{"compound": "tetragonal zirconia(1 0 0)", "system": "9.0 Å thick layer", "method": "RPBE", "remark": "doubtful: it includes the strain energy of another functional's geometry", "E_surf [J/m^2]": 1.2, "expt.": "ZrO2 (tetragonal, P42/nmc): mean surface energy 0.9 J/m² (powder, nanostructure, surface enthalpy, nanocrystalline, area from XRD crystallite size, oxide melt solution calorimetry)"}
{"compound": "ordered PbS0.8Te0.2(1 1 0)", "space_group": "I4/m, tetragonal", "system": "20.1 Å thick layer", "method": "PBE", "conduction band minimum below the vacuum level [eV]": 3.6}
{"compound": "NaLuS2 (sodium lutetium sulfide)", "space_group": "R-3m, rhombohedral", "system": "(11-20) slab, 7.6 Å thick layer", "method": "r2SCAN", "IP [eV]": 5.3}
{"compound": "YNbO4 (yttrium niobate)", "space_group": "P2/c, monoclinic", "system": "hydrogen on the oxygen site (4-fold site), site fraction 1/16", "method": "PBEsol", "calculated largest eigenvalue gap in the neighborhood of the Fermi level [eV]": 2.976, "calculated gap between the highest occupied and lowest unoccupied levels [eV]": 0.135, "expt.": "undoped YNbO4 (C2/c): band gap 4.4 eV (transmittance)"}
{"compound": "NiPd2Co(1 1 0)", "space_group": "Pmm2, orthorhombic", "system": "4.3 Å thick layer", "method": "PBEsol", "electron work function [eV]": 5.1}
{"compound": "FeSiO3 (ferrous metasilicate)", "space_group": "C2/c, monoclinic", "method": "PBE0", "magnetic moment [Bohr magnetons per atom]": 0.8}
{"compound": "InY3P3N", "space_group": "P4/mmm, tetragonal", "method": "PBEsol", "remark": "doubtful: the cell and its end members may not have kept one structure", "enthalpy of mixing ΔH_mix from the Pm-3m end members Y3InN4 and Y3InP4 [meV/atom]": 224.9}
{"compound": "NbHfO4", "space_group": "I41/a, tetragonal", "method": "WC", "remark": "doubtful", "electronic density of states near the Fermi level (within about 0.4 eV) [states/eV per atom]": 0.620}
{"compound": "YScO3 (yttrium scandate)", "space_group": "R3, rhombohedral", "method": "PBEsol", "lattice parameter a [angstrom]": 5.626, "cell length c [angstrom]": 14.62, "volumetric mass density [g/cm3]": 4.519, "mean nearest-neighbour (NN) spacing [angstrom]": 2.116, "mean Y–neighbor distance (6 nearest neighbors) [angstrom]": 2.268, "expt.": "YScO3 (perovskite, Pnma): density 4.931 g/cm³ (from unit-cell volume)"}
{"compound": "NiPd2RuGe2", "space_group": "P-4m2, tetragonal", "method": "PBE", "remark": "doubtful", "electronic density of states near the Fermi level (within about 0.4 eV) [states/eV per atom]": 0.749}
{"compound": "InSb (indium antimonide)", "system": "(1 1 0) slab, 13.8 Å thick layer", "method": "PBEsol", "conduction band minimum below the vacuum level [eV]": 4.0, "expt.": "electron affinity 4.59 eV (single crystal, (110) face, photoelectric threshold minus gap)"}
{"compound": "Sn2Ge2H", "system": "two-dimensional (2D) nanosheet", "method": "PBEsol", "electronic density of states near the Fermi level (within about 0.2 eV) [states/eV per atom]": 0.024}
{"compound": "ordered Cd0.375Zn0.625S", "space_group": "Pm, monoclinic", "method": "PET-OMat-S (machine-learned potential)", "cell volume per atom [Å³ per atom]": 22}
{"compound": "Pt2NaSe3", "space_group": "P63mc, hexagonal", "system": "arsenic on the selenium site (site 2 of 2), site fraction 1/12", "method": "PET-OMat-S (machine-learned potential)", "ΔE_sub [eV]": 0.8}
{"compound": "c-boron nitride(1 1 0)", "system": "5.1 Å thick layer", "method": "PBEsol", "IP [eV]": 6.5}
{"compound": "CdI2-type magnesium chloride", "system": "two-dimensional (2D) nanosheet, 2-layer", "method": "PBE+D3", "conduction band minimum below the vacuum level [eV]": 2.2}